compound  symmetry  system  functional  remark  result  measured
Al2CdMn  I4/mmm, No. 139  -  PBEsol  not the ground state; doubtful  unit cell dimension c 7.990 Å; mean bond length between the Cd site and its 12 nearest neighbours 2.767 Å  -
C10H24Cu2N4O8  P-1  -  MVS  not the ground state  largest single-site spin moment (m_max) 0.001 μB  -
Al8AsP3Sb4  C2, No. 5  -  PBEsol  -  atomic volume 25 Å³/atom  -
stibnite Sb2S3  -  sheared by +2.25% between the [001] and [010] axes  CAM-B3LYP  -  calculated min. direct gap 4.515 eV  unstrained Sb2S3 (Pnma): smallest direct gap 1.72 eV (single crystal, direct, optical absorption)
SrSbO3  C2/m  on the lattice of SrBiO3  r2SCAN  -  median optical transition energy 5.685 eV  -
L12 TiPt3  Pm-3m  -0.5% uniaxial strain along [001]  r2SCAN  -  atomic volume 15 Å³/atom  unstrained TiPt3 (Pm-3m): volume 14.80 Å³/atom (diffraction)
CsCdCoH6  P312  at 12 GPa  HSE06  doubtful  effective mass of electrons 1.16 m_0  -
VSi  P213, No. 198  -  PBEsol  -  Hill-averaged Poisson ratio 0.295; polycrystalline longitudinal elastic wave velocity vl 7.864 km s⁻¹; polycrystalline transverse sound velocity 4.243 km s⁻¹; θD from elastic constants 600.9 K  -